Simulation summary

barium strontium hafnium selenide BaSrHfSe₄ (Pm) | HSE06 | heat of formation -1.88 eV atom⁻¹
MgV2O6 (C2/m) | mBEEF | heat of formation -2.68 eV atom⁻¹ [experiment: formation enthalpy = -2202 kJ/mol (298 K)]
InAlS₂Se (Cmc2₁) | r2SCAN (remark: doubtful: it includes the strain energy of another functional's geometry) | heat of formation -0.97 eV atom⁻¹
BaCuPS₄ (I-4) | SCAN+rVV10 (remark: doubtful: it includes the strain energy of another functional's geometry) | heat of formation -1.00 eV atom⁻¹
Hf-Zr compound Hf₂Zr₇ (P-62m) | r²SCAN+SOC (remark: doubtful: it includes the strain energy of another functional's geometry) | heat of formation 0.02 eV atom⁻¹
Pb₃SnS₃Se (R3m) | LDA (remark: doubtful: it includes the strain energy of another functional's geometry) | heat of formation -0.53 eV atom⁻¹
molybdenum antimonide Mo₂Sb₃ (C2/m) | PBEsol | heat of formation -0.03 eV atom⁻¹
Ta-Nb-Cd compound TaNb₅Cd₄ (Cmmm) | PET-MAD-S 1.6 (machine-learned potential) | heat of formation 0.11 eV atom⁻¹
Ag3TeS3F (R3m) | SevenNet-0 (machine-learned potential) (remark: doubtful: it relaxed to a cell whose proportions differ from the given one's by over 8%) | heat of formation -0.33 eV atom⁻¹
Cr-Fe compound Cr₂Fe (Fmmm) | r2SCAN | heat of formation 0.26 eV atom⁻¹
yttrium scandium indium nitride Y₆ScInN₈ (P2/m) | LDA (remark: doubtful: it includes the strain energy of another functional's geometry) | heat of formation -2.06 eV atom⁻¹
zirconium tungsten molybdenum sulfide ZrWMoS₆ (Cm) | r²SCAN+rVV10 | heat of formation -1.17 eV atom⁻¹
Ti5Si4 (P41212) | PET-MAD-S 1.6 (machine-learned potential) | heat of formation -0.84 eV atom⁻¹ [experiment: formation enthalpy = -707 kJ/mol (direct reaction calorimetry)]
NbSnS2Se2 (C2/m), sheet, 1 layer | SevenNet-l3i5 (machine-learned potential) (remark: doubtful: it includes the strain energy of another functional's geometry) | heat of formation -0.61 eV atom⁻¹
calcium hafnium niobium nitride Ca₄HfNb₃N₈ (R-3m) | r2SCAN | heat of formation -1.48 eV atom⁻¹
V4SnC2Se (P-6m2) | rev-vdW-DF2 (remark: doubtful: it includes the strain energy of another functional's geometry) | heat of formation -0.48 eV atom⁻¹